DFT results

LDA+SOC predicts that a two-dimensional crystal of hexagonal SnSSe (P6₃mc, no. 186) (3-layer slab) has a calculated band gap of 0.22 eV. When SnSSe (alloy, P-3m1) is measured, the band gap is 1.59 eV (nanostructure, diffuse reflectance).

MACE-MPA-0 (machine-learned potential) gives the point defect Pb_Al in tetragonal CuZn₂AlSe₄ (I-42m, no. 121) (1/4 substitution) a substitution energy of 2.12 eV.

GGA-PBEsol gives a (100) slab of orthorhombic BaHfTe₃ (Pnma, no. 62) (12.0 Å thick film) a surface energy of 0.45 J/m².

DFT-LDA gives the point defect Siᵢ× in orthorhombic IrAgSi₂ (Pmn2₁, no. 31) (calculated in a cell of 32 atoms) a density of states within about 0.4 eV of the Fermi level of 0.295 states/eV per atom.

DFT-LDA predicts that monoclinic Sb₄Se₃TeS₂ (Pm, no. 6) has a volume of 25.8 Å³ per atom.

GGA-PBE predicts that a (11-20) slab of trigonal In₂CO (P3m1, no. 156) (5.6 Å thick film) has a density of states within about 0.2 eV of the Fermi level of 0.352 states/eV per atom.

WC predicts that a (100) slab of tetragonal indium monotelluride (I4/mcm, no. 140) (12.9 Å thick film) has an ionization potential of 4.98 eV.

GGA-PBE gives the point defect Vac_Sb× (site 2 of 3) in monoclinic BaSrPt₂Sb₆ (C2, no. 5) (calculated in a cell of 30 atoms) a density of states within about 0.4 eV of the Fermi level of 0.459 states/eV per atom.

GGA-PBEsol gives monoclinic HfTiGeSi₃ (C2, no. 5) a lattice constant a of 4.933 Å, a lattice constant b of 8.436 Å and a lattice constant c of 5.029 Å.

PET-OMat-S (machine-learned potential) predicts that tetragonal RuCoAl₂ (P4/mmm, no. 123) has a volume of 12.7 Å³ per atom.

r²SCAN predicts that trigonal NbSi₅C₆ (P3m1, no. 156) has a lattice constant a of 3.117 Å and a lattice constant c of 15.66 Å.

PBEsol+D3(BJ) gives the point defect Vac_As× in a sheet of boron arsenide (calculated in a cell of 32 atoms) a net spin moment of the cell of 1 μB and a largest spin moment on one atom of 0.389 μB.

GGA-PBE predicts that Sb2STe2 (P21/m) has an energy of formation of -0.14 eV per atom.

GGA-PBEsol predicts that a thin (001)-oriented layer of vanadium monoboride (approximately 9 Å thick, with Ni on the outermost V sites) has a work function of 5.42 eV.

GGA-PBEsol gives a (100) slab of monoclinic AuIn₄ (C2/m, no. 12) (12.1 Å thick film) a density of states within about 0.2 eV of the Fermi level of 0.419 states/eV per atom.

MS2 gives NaAgSc2Te3Se (P4/mmm) (remark: doubtful: it includes the strain energy of another functional's geometry) an energy of formation of -0.97 eV per atom.